Calculated properties

Formula; Space group; System; experiment; Method; Remark; Result
orthorhombic Bi₂O₄Sr; No. 62; -; -; r2SCAN+rVV10, with faces that a learned potential relaxed and DFT didn't; -; E_form of a 5 nm particle from MLFF-relaxed slabs not re-relaxed in DFT -1.815 eV atom⁻¹
hexagonal N₂NbY; No. 194; (101̄2) surface; -; r2SCAN; -; vacuum work function 3.47 eV
rhombohedral MnNa₂Pt₃; No. 166; -; -; r2SCAN; -; formation energy per atom -0.46 eV atom⁻¹
tetragonal CuNaS₄SiZn; No. 82; -; -; r2SCAN; -; average volume per atom 19.8 Å3/atom
Ba7Ca8Ni(O2)16; P1; no spin; -; PBE0; -; theoretical bandgap energy 4.48 eV
tetragonal GaNaS₄Y₄; No. 87; (001) surface; -; r2SCAN; -; r2SCAN-calculated energy of nondissociative adsorption of NH₃ -1.01 eV
cubic BaK₇O₂₄W₈; No. 221; -; -; r2SCAN; -; net magnetization 0.00 μB per atom
ScVGa4; I-4m2; -; -; r2SCAN; -; "G 63 GPa; Young modulus 153 GPa"
monoclinic BiNb₇O₄₀Ta₈; No. 8; -; -; r2SCANh; -; net magnetization 0.00 μB per atom
Ir4Cu2Ga9; R3; -; -; r2SCAN; -; average volume per atom 15.6 Å3/atom
orthorhombic trivanadium pentoxide; No. 63; -; -; r2SCAN+rVV10; -; net magnetization 0.62 μB per atom
tetragonal Al₂Cd₆Ta; No. 139; (001) surface; -; the study of adsorption in HSE06+D4 (starting from r2SCAN's structures); -; ΔE_O* (HSE06+D4) 1.22 eV
orthorhombic F₈MnNi; No. 44; -; -; r2SCAN+rVV10; -; formation energy per atom -2.11 eV atom⁻¹
monoclinic HfN₆Re₂; No. 15; (010) surface; -; band alignment in G0W0 (on r2SCAN's bands); a learned potential puts a cut that couldn't be used 0.29 J/m² lower; "quasiparticle ionisation energy (IE) from G_0W_0 8.01 eV; electron affinity χ at the G_0W_0 level 6.14 eV"
rhombohedral Ge₈O₃₀Ta₂Zn₉; No. 148; -; -; r2SCAN; -; "theoretical density 6.69 g/cm3; energy relative to competing phases 44 meV atom⁻¹; E_coh 4.88 eV atom⁻¹"
Ag2Te; P212121; -; Ag2Te (P21/c): volume = 22.56 Å³/atom (297 K, diffraction); r2SCAN+rVV10; -; average volume per atom 22.5 Å3/atom
orthorhombic zirconium monogermanide; No. 63; -; -; r2SCAN; -; formation energy per atom -0.87 eV atom⁻¹
tetragonal Ba₄Bi₄Ti; No. 137; -; -; r2SCAN+rVV10; -; "theoretical density 6.31 g/cm3; energy relative to competing phases 21 meV atom⁻¹; E_coh 3.66 eV atom⁻¹"
LiZr2Sn3SbO13; P21; -; -; HSE06; -; theoretical bandgap energy 4.12 eV
ThMo6Se3S5; R3; -; -; r2SCAN+rVV10; -; "theoretical density 7.00 g/cm3; energy relative to competing phases 12 meV atom⁻¹; E_coh 5.41 eV atom⁻¹"
hexagonal C₃Re₄W; No. 194; -; -; r2SCAN; -; formation energy per atom -0.04 eV atom⁻¹
tetragonal GeTa₃; No. 129; -; -; r2SCAN; -; average volume per atom 17.4 Å3/atom
monoclinic GeMoO₄; No. 13; -; -; r2SCAN+U; -; "theoretical density 6.27 g/cm3; energy relative to competing phases 41 meV atom⁻¹"
orthorhombic AcS₄Y₂; No. 63; (001) surface; -; PBEsol; -; γ_surf 0.73 J m-2